Calculated properties

When Zn2Au2Ba3P4 (P-3m1) is calculated with DFT (r2SCAN), the volume per atom is 24.3 Å³ per atom. When Ni5Au6 (Immm) is calculated with DFT (r2SCAN), the net magnetization is 0.24 μB per atom. We ran DFT-LDA on CdCa2O3 (Immm) (on the lattice of Ca2MgO3) and found that its Debye temperature from elastic wave velocities is 574.1 K. When CoIn (Pm-3m) is calculated with DFT (PBEsol), the K_0 is 150 GPa. We ran PBEsol+D3 on ordered ZnSiP1.5Sb0.5 (C2) and found that its electron band mass is 0.26 m_0. When C4H10Se (P1) is calculated with DFT (r2SCAN), the directional harmonic mean hole mass ⟨1/m_h*⟩⁻¹ is 3.871 m_0. We ran SevenNet-l3i5 (machine-learned potential) on Ni2PtTa (P4/mmm) and found that its arithmetic mean of the Voigt and Reuss shear moduli is 55.98 GPa, its E_VRH is 155.0 GPa, its elastic stiffness coefficient c11 is 327.0 GPa, its elastic stiffness coefficient c12 is 187.0 GPa, its elastic stiffness coefficient c13 is 193.0 GPa and its elastic stiffness coefficient c33 is 243.4 GPa. We ran AM05 on VRu3 (I4/mmm) (remark: doubtful: it includes the strain energy of another functional's geometry) and found that its heat of formation is -0.04 eV/atom. When TiCo2Mo (I4/mmm) (at 2.5 GPa) is calculated with DFT (r2SCAN), the length of lattice vector a is 3.784 Å, the c lattice constant is 7.026 Å, the crystallographic density D_x is 8.639 g/cm3, the mean distance to the closest neighbouring atom is 2.582 Å, the shortest bond length from Co to its first coordination sphere is 2.582 Å and the largest Co–ligand distance in the first coordination shell is 2.676 Å. When Mg3BN3 (P4/mmm) (+0.5% uniaxial strain along [001]) is calculated with HSE12s, the calculated band gap is 1.43 eV. When Ag4TeO5 (I4) is calculated with DFT (r2SCAN), the length of lattice vector a is 7.249 Å, the c lattice constant is 5.226 Å, the crystallographic density D_x is 7.729 g/cm3 and the mean distance to the closest neighbouring atom is 2.099 Å. When AlZr2C MAX phase (P6_3/mmc) is calculated with DFT (PBEsol), the K_0 is 132 GPa. We ran TPSS on Sn2AgSe3 (Immm) (+1% biaxial strain in the (001) plane) and found that its electronic density of states near the Fermi level (within about 0.2 eV) is 0.360 states/eV per atom. When GaSbSe (Cm) is calculated with r2SCAN+rVV10, the directional harmonic mean hole mass ⟨1/m_h*⟩⁻¹ is 0.707 m_0. When InAuCuPd (Pmmm) is calculated with DFT (PBEsol), the electronic density of states near the Fermi level (within about 0.2 eV) is 0.370 states/eV per atom, the average Fermi velocity is 7.546 10⁵ m/s, the arithmetic mean of the Voigt and Reuss shear moduli is 41.48 GPa, the E_VRH is 114.2 GPa, the Poisson's ratio (Voigt–Reuss–Hill average) is 0.376 and the longitudinal wave velocity of the polycrystalline aggregate is 4.057 km/s. When ZnLiKTe2 (I-4m2) is calculated with DFT-LDA (remark: without LO-TO splitting), the ω_max(Γ) is 370 1/cm. When HfSn4S4Se6 (P3m1) is calculated with DD-RSH-CAM, the calculated band gap is 1.34 eV. We ran vdW-DF2 on L12 PdCu3 (Pm-3m) (-3% uniaxial strain along [111]) and found that its electronic density of states near the Fermi level (within about 0.2 eV) is 0.349 states/eV per atom, its average Fermi velocity is 7.223 10⁵ m/s, its strain energy per atom is 5.186 meV per atom and its uniaxial tensile stress (negative in compression) is -3.858 GPa. When Ga5Ti3 (Pmmm) is calculated with DFT (PBEsol), the electronic density of states near the Fermi level (within about 0.2 eV) is 0.531 states/eV per atom. When Ca3Sc2O6 (I4/mmm) is calculated with DD-r2SCANH, the calculated E_g^dir is 5.551 eV. When Pt4FePd3 (P4/mmm) is calculated with HISS, the net magnetization is 0.22 μB per atom. We ran PBEsol+D3 on K2SiAs2 (Ibam) and found that its calculated band gap is 0.95 eV. We ran hybrid DFT (HSE06) on Ru4WTa5 (P4/mmm) (remark: without LO-TO splitting) and found that its ω_max(Γ) is 212 1/cm. When ramsdellite TiO2 (-2.4% uniaxial strain along [001]) is calculated with DFT (PBEsol) (remark: doubtful: the cell may not be fully relaxed), the volume per atom is 11.2 Å³ per atom. As measured, unstrained TiO2 (Pnma) has a volume of 11.43 Å³/atom (diffraction).